Rb2KYF6 (space group P21/c) was studied in an estimate of Ce³⁺'s light (r²SCAN+U ΔSCF and a learned potential's force constants), where its estimated Stokes shift for trivalent cerium equals 0.40 eV and its estimated bandwidth of each component of the Ce³⁺ emission doublet at 300 K equals 251 meV.
NiPd4Al (space group Cmmm) was studied in r2SCAN meta-GGA, where its mean atomic volume equals 13.9 Å³/atom.
The (31-1) surface of La4SnO8 (space group C2/m) was studied in r²SCAN+U+rVV10 (remark: perhaps lowered by a distortion), where its surface energy σ equals 0.83 J/m2.
Sr(NO3)2 (space group Pa-3) was studied in r2SCAN meta-GGA, where its formation energy from the elements equals -1.17 eV/atom. In experiments on it, the formation enthalpy is -978.2 kJ/mol (298 K).
Within r²SCANh, Rb3V5O14 (space group P31m) is found to have a magnetization M of 0.00 μB/atom.
Zr2Cu (space group C2/m) was studied in r2SCAN meta-GGA, where its bulk modulus equals 109 GPa.
TiS(11-20) (space group P-6m2) was studied in DFT-LDA, where its surface energy σ equals 2.19 J/m2.
double perovskite La2MgRuO6 was studied in r2SCAN meta-GGA, where its volumetric mass density equals 6.71 g cm⁻³, its E_hull (compound itself excluded from the hull) equals -25 meV atom⁻¹ and its E_coh equals 6.17 eV/atom.
Within r2SCAN meta-GGA, Pd6S (space group P-31c) is found to have a formation energy from the elements of -0.15 eV/atom.
Within r2SCAN meta-GGA, ThNiSn(110) (space group F-43m) (treated as non-magnetic) is found to have a surface energy σ of 1.47 J/m2.
BiCoC3O3 (space group I4_1/amd) (scheme: MBD-FI, parts: molecules) was studied in HSE06+TS (on r²SCAN+rVV10's structures), where its TS-corrected HSE06 lattice energy E_latt equals 180.8 kJ/mol.
PrVO4 (space group I4_1/amd) was studied in r2SCAN meta-GGA (remark: 4f moments left out), where its magnetization M equals 0.00 μB/atom.
WSiO5 (space group C2/c) was studied in r2SCAN meta-GGA, where its ε_STH − ε_VBM equals 1.93 eV and its hole self-trapping energy equals 0.85 eV.
Within r2SCAN meta-GGA, Ba3RuO6(111) (space group P2_1/c) is found to have a surface energy σ of 0.49 J/m2.
Within r2SCAN meta-GGA, Nb2RuB2 (space group P4/mnc) is found to have a bulk modulus of 283 GPa.
Mg2ScSbO6 (space group R3) was studied in r²SCAN+U, scaled to measurement, where its photoluminescence (PL) emission energy of divalent manganese from r2SCAN with a Hubbard U correction equals 1.78 eV.
Within r2SCAN meta-GGA, MnRuAs2 (space group Pmn21) is found to have a volumetric mass density of 8.08 g cm⁻³, an E_hull (compound itself excluded from the hull) of 54 meV atom⁻¹, an E_coh of 4.19 eV/atom and a DOS at the Fermi level of 0.46 per eV per atom.
Within r2SCAN meta-GGA, BaCdP (space group C2/m) is found to have a volumetric mass density of 5.24 g cm⁻³, an E_hull (compound itself excluded from the hull) of 34 meV atom⁻¹ and an E_coh of 3.04 eV/atom.
Within HSE06 hybrid DFT, CuMgInTe3 (space group C222_1) is found to have a mean atomic volume of 31.6 Å³/atom.
Within the study of adsorption in HSE06+D4 (starting from r²SCAN+rVV10's structures), CN(0001) (space group R-3m) (slab: large) is found to have a CO adsorption energy (HSE06+D4) of -0.30 eV.
Within r²SCANh, Cu2HgIn2S5 (space group Cm) is found to have a magnetization M of 0.00 μB/atom.
Within r²SCAN+rVV10, B3 BeSe is found to have a bulk modulus of 81 GPa. Experimentally, it has a bulk modulus of 92 GPa (zincblende).
Within r²SCAN+rVV10, the (10-11) surface of TaNb3In2C2 (space group P3m1) is found to have a surface energy σ of 2.28 J/m2.
NbNi2Ir(001) (space group Cmcm) was studied in the study of adsorption in HSE06 (starting from r²SCAN's structures), where its ΔE_ads(CO) at the HSE06 level equals -2.105 eV.
Within GGA-PBEsol, Zr2Ni3Ge4 (space group Cmce) is found to have a shear modulus G of 80 GPa and a Young's modulus of elasticity of 207 GPa.
Within r²SCAN+rVV10, Na2AgGdBr6 (space group P2_1/c) is found to have a mean atomic volume of 28.3 Å³/atom.
Ga3BN4(010) (space group Cm) was studied in DD-RSH-CAM, as a correction to r²SCAN+rVV10, where its E_vac − E_CBM (DD-RSH-CAM) equals 2.07 eV and its DD-RSH-CAM ionization potential of the most stable surface equals 6.14 eV.
ordered Zr0.5Ti0.5S2 (space group P-3m1) was studied in HSE06+D3, where its calculated Eg (direct) equals 1.04 eV, its calculated electronic band gap Eg with SOC included equals 0.76 eV, its volumetric mass density equals 3.77 g cm⁻³ and its E_hull (compound itself excluded from the hull) equals 34 meV atom⁻¹.
Within r2SCAN meta-GGA, BiMgS2Br (space group C2/m) is found to have a shear modulus G of 26 GPa and a Young's modulus of elasticity of 63 GPa.
Within r2SCAN meta-GGA, Gd3ScO (space group Pm-3m) (remark: with most of the surface rearranged) is found to have a degree of elongation of the equilibrium particle shape of 1, a Wulff shape flatness of 1, a percentage of total facet area from the dominant form in the equilibrium morphology of 46 %, a weighted surface energy γ̄ (Wulff shape) of 1.028 J/m2, a 5 nm particle formation energy of -0.976 eV/atom and an ECS sphericity of 0.95.
Within r2SCAN meta-GGA, La2Ni2Si2C (space group C2/m) is found to have a mean atomic volume of 18.3 Å³/atom.
Within r²SCAN+D4, Bi8Se3 (space group R-3m) is found to have a shear modulus G of 18 GPa and a Young's modulus of elasticity of 46 GPa.